Simulation summary

BP in Fm-3m by rSCAN (remark: doubtful: it includes the strain energy of another functional's geometry) -> formation enthalpy 0.72 eV/atom [experiment: BP (cubic, F-43m): formation enthalpy = -115.5 kJ/mol (298 K)]
SSeW, two-dimensional (2D) nanosheet, -2% biaxial strain in its plane by PBE (remark: without LO-TO splitting) -> highest optical phonon frequency at Γ 411 1/cm
Pb₂Cd₂SnTe₅ (lead cadmium tin telluride) in R3m, -0.75% biaxial strain in the (0001) plane by PBEsol -> mean atomic volume 30.0 Å^3/atom
Sn2GeC in P-4m2, at 6 GPa by PBE -> cell parameter a 3.865 angstrom, unit-cell edge length c 5.620 angstrom, volumetric mass density 6.369 g/cc, average distance from each atom to its closest neighbor 2.326 angstrom, shortest Ge–neighbor distance in the first coordination shell 2.541 angstrom, longest center-to-vertex distance in the Ge coordination polyhedron 2.541 angstrom
rock salt BTi by optB88-vdW -> DOS within ~0.2 eV of E_F 0.594 states/eV per atom, mean Fermi speed 5.834 10⁵ m/s
Pt4TiSi3 in Pm, -0.8% biaxial strain in the (010) plane by PBEsol -> DOS within ~0.2 eV of E_F 0.369 states/eV per atom, total energy per atom referenced to zero strain 0.371 meV atom⁻¹, mean biaxial stress (tension positive) -0.466 GPa
cubic O₃SnSr in Pm-3m, at 2.5 GPa by rigid-ion Morse (force field) -> mean atomic volume 13.3 Å^3/atom [experiment: O3SnSr (Pnma) at ambient pressure: volume = 13.07 Å³/atom (diffraction)]
AgAs₂CuS₂ in Pmn2₁, -1% biaxial strain in the (010) plane by PBE -> mean atomic volume 21.7 Å^3/atom
rutile GeO₂ in P4₂/mnm by PBE0@PBE -> calculated minimum direct band gap 4.165 eV [experiment: band gap = 4.68 eV (rutile)]
AsIn₃PSb in Imm2, +0.75% biaxial strain in the (001) plane by PBE -> cell parameter a 4.458 angstrom, length of lattice vector b 4.458 angstrom, unit-cell edge length c 18.51 angstrom, volumetric mass density 5.167 g/cc, average distance from each atom to its closest neighbor 2.682 angstrom, shortest As–neighbor distance in the first coordination shell 2.688 angstrom
TiZr₂NbSi₄ (titanium zirconium niobium silicide) in Pmmm, -2.4% biaxial strain in the (001) plane by PBE -> DOS within ~0.2 eV of E_F 0.457 states/eV per atom
BiSb3Se4Te2 in Pm, -1.5% biaxial strain in the (001) plane by PBE+D3 -> electron effective mass m* 0.12 m₀
AsAu₈Sb₃ in P4mm by PBEsol -> DOS within ~0.4 eV of E_F 0.423 states/eV per atom
CNNbTa in R3m, +2% biaxial strain in the (0001) plane by PBEsol -> DOS within ~0.2 eV of E_F 0.303 states/eV per atom, mean Fermi speed 7.483 10⁵ m/s, total energy per atom referenced to zero strain 15.42 meV atom⁻¹, mean biaxial stress (tension positive) 11.14 GPa
Pd3Ni3GeSi2 in P-6 by PET-OMat-S (machine-learned potential) -> second-order elastic constant C44 87.86 GPa
STeW, two-dimensional (2D) nanosheet by Stillinger-Weber (force field) -> average two-dimensional elastic modulus E_2D 93.41 N/m